| Formula | Space group | System | Method | Remark | Result | observed |
|---|---|---|---|---|---|---|
| LiNbO3-type TaLiO3 | - | +2.4% biaxial strain in the (11-20) plane | PBEsol | - | out-of-plane strain normal to (11-20) -1.385 % | - |
| NbRu | P4/mmm | +2.4% shear strain between [110] and [001] | PBE | - | mean distance to the closest neighbouring atom 2.720 Å; shortest Ru–X distance (X in the first shell) 2.720 Å; distance from Ru to its farthest first-shell neighbor 3.414 Å | - |
| PtCs2Si2 | #164 | - | MS2 | - | E_f 0.11 eV atom⁻¹ | - |
| Co6WTa | #187 | - | LDA | - | DOS within ~0.2 eV of EF 0.941 states/eV per atom | - |
| stannite HgCu2GeS4 | - | - | PBEsol | - | melting temperature 962.8 K | melting point 907 °C (congruent) |
| wurtzite ZnO | P63mc | -0.75% biaxial strain in the (0001) plane | MACE-MPA-0 (machine-learned potential) | - | cell volume per atom 12.3 Å3/atom | unstrained ZnO (P63mc): volume 11.90 Å³/atom (298 K, diffraction) |
| ZnMgSiO4 | #74 | -2.4% uniaxial strain along [010] | r2SCAN | - | strain energy Es 4.926 meV/atom; applied uniaxial stress (σ > 0 for tension) -6.882 GPa | - |
| Al2B4N5P | #8 | - | r2SCAN+rVV10 | - | a-axis lattice constant 12.49 Å; b lattice parameter 2.723 Å; length of lattice vector c 8.985 Å; density 2.687 g/cc; mean distance to the closest neighbouring atom 1.560 Å; interaxial angle β in the conventional cell 126.7 ° | - |
| EuS | Fm-3m | - | r2SCAN | doubtful | DOS within ~0.2 eV of EF 0.630 states/eV per atom; spin polarisation of the electronic states near the Fermi level 81.73 % | - |
| TiWMoC2 | R3m | - | LDA | - | DOS within ~0.2 eV of EF 0.690 states/eV per atom | - |
| beta-MnO2 | - | -0.5% biaxial strain in the (001) plane | PBEsol | - | out-of-plane strain normal to (001) 0.368 % | - |
| VHfSiGe | #25 | +2.4% biaxial strain in the (001) plane | r2SCAN | - | DOS within ~0.2 eV of EF 0.452 states/eV per atom | - |
| Sn2RuPdLa | #119 | +0.8% uniaxial strain along [001] | PBE | - | DOS within ~0.2 eV of EF 0.704 states/eV per atom; strain energy Es 0.066 meV/atom; applied uniaxial stress (σ > 0 for tension) 0.475 GPa | - |
| α-NaOH | #63 | +4.5% biaxial strain in the (001) plane | PBEsol+D3(BJ) | - | effective mass of electrons 0.49 mₑ | - |
| YCeLi2Se4 | #12 | - | PBEsol | - | Li-site bond length averaged over the 6 nearest neighbours 2.815 Å | - |
| InGa3Te4 | P3m1 | - | SevenNet-0+D3(BJ) (machine-learned potential) | - | E_f -0.30 eV atom⁻¹ | - |
| NbVO4 | #115 | - | PBEsol | - | cell volume per atom 9.8 Å3/atom | - |
| MgNaAs | #129 | - | PBEsol | - | lowest zone-center optical phonon frequency (negative if imaginary) 89.51 cm^-1 | - |
| NbP | I41md | - | PBEsol | without LO-TO splitting | ω_max(Γ) 391 cm^-1 | highest zone-centre phonon 389.2 cm⁻¹ (non-centrosymmetric body-centred tetragonal (NbAs type), single crystal, 300 K, polarized micro-Raman) |
| Y2ScAlO6 | I4/m | - | r2SCAN | doubtful: it includes the strain energy of another functional's geometry | E_f -3.68 eV atom⁻¹ | - |
| Sn4S5Se3 | Cm | -1.5% biaxial strain in the (001) plane | PBE | doubtful | hole effective mass mh* harmonically averaged over directions 0.722 mₑ | - |
| GaSnSbSe4 | - | nanosheet | HSE06 | doubtful | ionization potential (IP) 5.11 eV | - |
| MoNbN2 | #156 | +0.75% shear strain between [1-100] and [0001] | PBE | - | theoretical energy gap 0.00 eV | - |
| elpasolite GdNaCs2Cl6 | - | - | PBE+U | - | a-axis lattice constant 10.97 Å | a = 10.792 Å (elpasolite (cubic K2NaAlF6 type), powder X-ray diffraction) |